Calculated properties

Calculations on monoclinic Na₂Si₃O₇·H₂O [P2₁/c] with r²SCAN shifted to the HSE06 gap yield a refractive index at 589 nm (at 4° from a) of 1.49, a refractive index at 589 nm (nearly perpendicular to the ab plane) of 1.50 and a refractive index at 589 nm (along b) of 1.50.

With r²SCAN+rVV10 shifted to the HSE06 gap, we obtain for monoclinic Rb₃AsCl₆ [P2₁/c] a refractive index at 589 nm (nearly perpendicular to the bc plane) of 1.86, a refractive index at 589 nm (at 3° from c) of 1.86 and a refractive index at 589 nm (along b) of 1.87.

With r²SCAN shifted to the HSE06 gap, we obtain for orthorhombic Gd₂OSe₂ [Pnma] a refractive index at 589 nm (along a) of 2.53, a refractive index at 589 nm (along b) of 2.73 and a refractive index at 589 nm (along c) of 2.75.

With r²SCAN+U+rVV10 shifted to the HSE06 gap, we obtain for triclinic CoTa₂F₁₂ [P-1] a refractive index at 589 nm (at 35° from c) of 1.57, a refractive index at 589 nm (at 44° from a) of 1.59 and a refractive index at 589 nm (at 25° from b) of 1.59.

Calculations on hexagonal NaLa₃GeS₇ [P6₃] with r²SCAN shifted to the HSE06 gap yield a refractive index at 589 nm (across c) of 2.60 and a refractive index at 589 nm (along c) of 2.62.

With r²SCAN+U shifted to the HSE06 gap, we obtain for monoclinic La₂NiInO₆ [P2₁/c] a refractive index at 589 nm (at 51° from c) of 2.38, a refractive index at 589 nm (along b) of 2.69 and a refractive index at 589 nm (at 19° from a) of 2.84.

Calculations on Gd2O2(CN2) [P-3m1] with r²SCAN shifted to the HSE06 gap yield a refractive index at 589 nm (across c) of 1.92 and a refractive index at 589 nm (along c) of 2.25.

Calculations on triclinic C₂₄H₃₂Cl₂N₈O₂Pt [P-1] with r²SCAN+rVV10 shifted to the HSE06 gap yield a refractive index at 589 nm (at 39° from b) of 1.69, a refractive index at 589 nm (at 46° from c) of 1.83 and a refractive index at 589 nm (at 44° from a) of 2.03.

With r²SCAN+rVV10 shifted to the HSE06 gap, we obtain for monoclinic K₂UNp₂S₆ [C2/m] a refractive index at 589 nm (perpendicular to the ab plane) of 2.08, a refractive index at 589 nm (along b) of 2.74 and a refractive index at 589 nm (along a) of 3.08.

With r²SCAN shifted to the HSE06 gap, we obtain for CaMoO4 [C2/m] a refractive index at 589 nm (at 35° from a) of 1.86, a refractive index at 589 nm (along b) of 1.88 and a refractive index at 589 nm (at 49° from c) of 1.90. Experimentally, CaMoO4 (powellite, I41/a) has a refractive index of 1.967 (at 589 nm, in the basal plane).

With r²SCAN shifted to the HSE06 gap, we obtain for rhombohedral Sr₃IrO₆ [R-3] a refractive index at 589 nm (across c) of 2.47 and a refractive index at 589 nm (along c) of 2.32.

Calculations on triclinic C₁₂H₁₃CdCl₂N₅ [P-1] with r²SCAN+rVV10 shifted to the HSE06 gap yield a refractive index at 589 nm (at 13° from c) of 1.68, a refractive index at 589 nm (at 24° from b) of 1.82 and a refractive index at 589 nm (nearly perpendicular to the bc plane) of 1.94.

With r²SCAN shifted to the HSE06 gap+SOC, we obtain for monoclinic Ca₂BiF [P2₁/c] a refractive index at 589 nm (along b) of 3.40, a refractive index at 589 nm (at 9° from c) of 3.51 and a refractive index at 589 nm (nearly perpendicular to the bc plane) of 3.81.

Calculations on trigonal CsAl(SeO₄)₂ [P-3] with r²SCAN shifted to the HSE06 gap yield a refractive index at 589 nm (across c) of 1.67 and a refractive index at 589 nm (along c) of 1.65.

With r²SCAN shifted to the HSE06 gap, we obtain for monoclinic K₃GdV₂O₈ [P2₁/m] a refractive index at 589 nm (along b) of 1.90, a refractive index at 589 nm (at 16° from a) of 1.90 and a refractive index at 589 nm (at 16° from c) of 1.92.

With r²SCAN shifted to the HSE06 gap, we obtain for monoclinic AgBSe₂ [P2₁] a refractive index at 589 nm (at 5° from a) of 2.46, a refractive index at 589 nm (along b) of 3.33 and a refractive index at 589 nm (nearly perpendicular to the ab plane) of 3.37.

With r²SCAN+rVV10 shifted to the HSE06 gap, we obtain for monoclinic LaInSn₂Br₈ [P2/m] a refractive index at 589 nm (along b) of 2.30, a refractive index at 589 nm (at 42° from c) of 2.31 and a refractive index at 589 nm (at 43° from a) of 2.33.

With r²SCAN shifted to the HSE06 gap, we obtain for orthorhombic VS [Cmcm] a refractive index at 589 nm (along a) of 3.22, a refractive index at 589 nm (along b) of 3.18 and a refractive index at 589 nm (along c) of 3.50.

Calculations on monoclinic TlHgBr₂F [P2₁/m] with r²SCAN+rVV10 shifted to the HSE06 gap yield a refractive index at 589 nm (at 24° from c) of 2.18, a refractive index at 589 nm (at 41° from a) of 2.19 and a refractive index at 589 nm (along b) of 2.24.

Calculations on C7H8IN [P212121] with r²SCAN+rVV10 shifted to the HSE06 gap yield a refractive index at 589 nm (along a) of 1.84, a refractive index at 589 nm (along b) of 1.87 and a refractive index at 589 nm (along c) of 1.97.

With r²SCAN shifted to the HSE06 gap, we obtain for tetragonal NaGaGeO₄ [I-4] a refractive index at 589 nm (across c) of 1.66 and a refractive index at 589 nm (along c) of 1.64.

With r²SCAN shifted to the HSE06 gap, we obtain for orthorhombic MgPt₃O₆ [Cmmm] a refractive index at 589 nm (along a) of 3.02, a refractive index at 589 nm (along b) of 3.06 and a refractive index at 589 nm (along c) of 2.60.

With r²SCAN shifted to the HSE06 gap, we obtain for tetragonal Na₆PoO₅ [I4mm] a refractive index at 589 nm (across c) of 1.99 and a refractive index at 589 nm (along c) of 2.02.

With r²SCAN+U shifted to the HSE06 gap, we obtain for triclinic MgMnSiO₅ [P-1] a refractive index at 589 nm (at 28° from b) of 2.09, a refractive index at 589 nm (at 11° from a) of 2.14 and a refractive index at 589 nm (at 11° from c) of 2.26.

Calculations on triclinic Cs₂(C₆HO₄Cl₂)₂(C₆H₂O₄Cl₂)·6H₂O [P-1] with r²SCAN+rVV10 shifted to the HSE06 gap yield a refractive index at 589 nm (at 61° from b) of 2.26, a refractive index at 589 nm (at 24° from a) of 2.30 and a refractive index at 589 nm (at 24° from c) of 3.17.

Calculations on trigonal HgScPuO₆ [P-31c] with r²SCAN shifted to the HSE06 gap yield a refractive index at 589 nm (across c) of 2.63 and a refractive index at 589 nm (along c) of 2.41.

With r²SCAN shifted to the HSE06 gap, we obtain for tetragonal CuAlGeS₄ [I-4] a refractive index at 589 nm (across c) of 2.54 and a refractive index at 589 nm (along c) of 2.56.

Calculations on CsKRhCl6 [P312] with r²SCAN+rVV10 shifted to the HSE06 gap yield a refractive index at 589 nm (across c) of 2.00 and a refractive index at 589 nm (along c) of 2.43.

With r²SCAN+rVV10 shifted to the HSE06 gap, we obtain for monoclinic C₃H₆BiI₂NS₂ [C2/c] a refractive index at 589 nm (at 32° from a) of 2.35, a refractive index at 589 nm (along b) of 2.37 and a refractive index at 589 nm (at 29° from c) of 2.43.

With r²SCAN+rVV10 shifted to the HSE06 gap, we obtain for orthorhombic Sr₂MgSe₃ [Pnma] a refractive index at 589 nm (along a) of 2.34, a refractive index at 589 nm (along b) of 2.32 and a refractive index at 589 nm (along c) of 2.34.

With r²SCAN shifted to the HSE06 gap, we obtain for rhombohedral In₂O₃ [R-3] a refractive index at 589 nm (across c) of 2.07 and a refractive index at 589 nm (along c) of 2.00. In experiments on In2O3 (Ia-3), the refractive index is 1.9985 (minimum-deviation prism). In experiments on In2O3 (cubic, Ia-3), the refractive index is 2.093 (at 589 nm).

With r²SCAN shifted to the HSE06 gap, we obtain for orthorhombic TlCuPuS₃ [Cmcm] a refractive index at 589 nm (along a) of 3.75, a refractive index at 589 nm (along b) of 2.75 and a refractive index at 589 nm (along c) of 4.27.